First-principles data

In experiments on HfSiO4 (I41/amd), the thermal conductivity is 11 W/(m K) (polycrystal, 295 K). Boltzmann equation in PET-MAD, on a structure that the potential relaxed and DFT didn't predicts that HfSiO4 [I41/amd] (temperature: 300) has a mean lattice thermal conductivity at 300 K by the Boltzmann equation in a learned potential of 21.54 W/(m K), a lattice thermal conductivity in its best direction at 300 K by the Boltzmann equation in a learned potential of 26.93 W/(m K), a lattice thermal conductivity in its worst direction at 300 K by the Boltzmann equation in a learned potential of 18.84 W/(m K), a ratio of the best direction's lattice thermal conductivity to the worst's at 300 K by the Boltzmann equation in a learned potential of 1.43, a mean lattice thermal conductivity with one isotope of each element at 300 K by the Boltzmann equation in a learned potential of 21.70 W/(m K) and a mean width of the phonons, as a share of their frequency, at 300 K by the Boltzmann equation in a learned potential of 0.95 %.

Boltzmann equation in PET-MAD, on a structure that the potential relaxed and DFT didn't predicts that Sr4Cu2O7 [P21/c] (temperature: 300) has a mean lattice thermal conductivity at 300 K by the Boltzmann equation in a learned potential of 3.35 W/(m K), a lattice thermal conductivity in its best direction at 300 K by the Boltzmann equation in a learned potential of 3.96 W/(m K), a lattice thermal conductivity in its worst direction at 300 K by the Boltzmann equation in a learned potential of 2.95 W/(m K), a ratio of the best direction's lattice thermal conductivity to the worst's at 300 K by the Boltzmann equation in a learned potential of 1.34, a mean lattice thermal conductivity with one isotope of each element at 300 K by the Boltzmann equation in a learned potential of 3.35 W/(m K) and a mean width of the phonons, as a share of their frequency, at 300 K by the Boltzmann equation in a learned potential of 3.12 %.